At the r²SCAN level, AgPS (No. 62) (at 1 GPa) shows a volume of 20.4 Å³/atom.
According to r²SCAN, MoAg₇ (No. 139) (remark: not the ground state) has a volume of 17.7 Å³/atom.
According to PET-OMat-S (machine-learned potential), YLuBi₂ (No. 123) has a volume of 31.2 Å³/atom.
At the MS1 level, rock-salt tin(II) sulfide (at 1.5 GPa) shows a volume of 24.0 Å³/atom. As measured, SnS (Fm-3m) at ambient pressure has a volume of 24.39 Å³/atom (diffraction).
According to HSE06+D3, WMo₃Se₈ (No. 187) has a volume of 20.2 Å³/atom.
At the HSE06 level, Na₂ZrSeO₆ (No. 148) (+1% biaxial strain parallel to (0001)) shows a volume of 11.1 Å³/atom.
At the r²SCAN+rVV10 level, GeAs₂Te₄ (No. 166) (ε_[11-20] = +2%, uniaxial) shows a volume of 28.0 Å³/atom.
At the HSE06 level, InGaAl₃Sb₅ (No. 160) shows a volume of 30.4 Å³/atom.